Computed values

Hf1 Np2 S6 Tl2 in C2/m
functional: HSE06
calculated band gap: 1.89 eV

As1 Bi1 Ga2 O6 in C2/c
functional: r²SCAN
calculated band gap: 2.68 eV

Cu1 P2 Y1 in Fmm2
functional: r²SCAN
calculated band gap: 0.00 eV

Ba1 Fe2 Se3 in Pm
functional: HSE06
calculated band gap: 1.97 eV
expt.: Ba1 Fe2 Se3 (Pnma): band gap 0.25 eV (single crystal, 300 K, optical conductivity onset from reflectivity)

Ir5 Ni2 Rh2 in C2/m
functional: r²SCAN
calculated band gap: 0.00 eV

B2 K2 O6 Zr1 in R-3m
functional: HSE06
calculated band gap: 5.30 eV

C<sub>16</sub>H<sub>12</sub>FNO<sub>3</sub> in P-1
functional: HSE06
calculated band gap: 3.42 eV

Ba4 Cl2 Pd1 Pt1 in P2/m
functional: HSE06
calculated band gap: 0.00 eV

copper(I) sulfate in Fddd
functional: HSE06
calculated band gap: 3.00 eV

C<sub>28</sub>H<sub>18</sub>N<sub>4</sub>O<sub>8</sub>Zn<sub>2</sub> in P-1
functional: HSE06
calculated band gap: 4.03 eV

Ca1 F5 Sb1 in P2<sub>1</sub>/c
functional: HSE06
calculated band gap: 5.78 eV

Ag3 B6 I1 O10 in Pnma
functional: HSE06
calculated band gap: 4.06 eV